Computed values

rev-vdW-DF2 gives NaYTe4O10 (P42/nbc) a lattice constant a of 8.958 Å and a lattice constant c of 13.489 Å. As measured, NaYTe4O10 (P42/nbc) has a = 8.934, c = 13.485 Å (298 K, diffraction).
HSEsol predicts that molybdenum has a lattice constant a of 3.118 Å. When it is measured, a = 3.147 Å (bcc, powder, 298 K, filings annealed 1000 C for 3 h).
PBE predicts that orthorhombic α-copper(I) thiocyanate has a lattice constant a of 6.707 Å, a lattice constant b of 11.027 Å and a lattice constant c of 7.266 Å. As measured, CuSCN (Pbca) has a = 6.662, b = 10.994, c = 7.224 Å (diffraction, on the paper's own axes).
r²SCAN0 gives rock salt scandium nitride a lattice constant a of 4.485 Å. In the lab, it shows a = 4.44 Å (diffraction).